Computed values

NiPt$_2$Ta (No. 139), under uniaxial strain of +2% in the [001] direction / r2SCAN / calculated band gap 0.00 eV
SrCl$_2$ (No. 58), keeping the CaCl$_2$ lattice / PBE0 / calculated band gap 7.78 eV; vs experiment: unstrained SrCl2 (Fm-3m): band gap 7.5 eV (Cl K and L2)
BrI (No. 63), Cmc2₁ starting structure / DD-RSH-CAM / calculated band gap 1.82 eV
IrW$_2$Ta$_2$ (No. 139) / HSE06 / calculated band gap 0.00 eV
Cu$_4$P$_6$N$_{12}$O (No. 217) / HSE03 / calculated band gap 0.00 eV
PdGeS$_2$Se (No. 12), +0.75% (010) biaxial strain / rev-vdW-DF2 / calculated band gap 0.97 eV
RaMnSeO6 (P312), at 6 GPa / HSE06 / calculated band gap 3.47 eV
FeTaSc$_2$ (No. 44) / OFR2 / calculated band gap 0.00 eV